compound; space group; method; shear modulus μ [GPa]; Young's modulus [GPa]; lab value
ordered SnTe0.2S0.8; Pnma, No. 62; r²SCAN; 15; 36; -
Hf2MgN3; Cmmm, No. 65; r²SCAN; 186; 446; -
AlGaMgN4Si; I-4, No. 82; r²SCAN; 116; 291; -
AlB2CoO6; R32, No. 155; r²SCAN; 156; 383; -
Pd4CdSi3; Pmn21; r²SCAN; 43; 118; -
C3Cr2V2; Cmcm, No. 63; r²SCAN; 145; 364; -
GaP; P63/mmc; r²SCAN; 32; 87; GaP (F-43m): shear modulus 56.5 GPa, Young's modulus 140 GPa
Ba6S15SeV4; Cc, No. 9; r²SCAN; 11; 29; -
Au2Pd7Sc3; P4/mmm, No. 123; r²SCAN+rVV10; 79; 205; -
ordered Zr0.5Ti0.5O2; P2/c, No. 13; r²SCAN+rVV10; 92; 241; Zr0.5Ti0.5O2 (alloy, Pbcn): Young's modulus 161 GPa (impulse excitation on ceramics of several porosities)
Al5Ba4GaMoO16; I-4m2, No. 119; GGA-PBEsol; 41; 107; -
GaGe2OsRe; I4mm, No. 107; r²SCAN+rVV10; 61; 167; -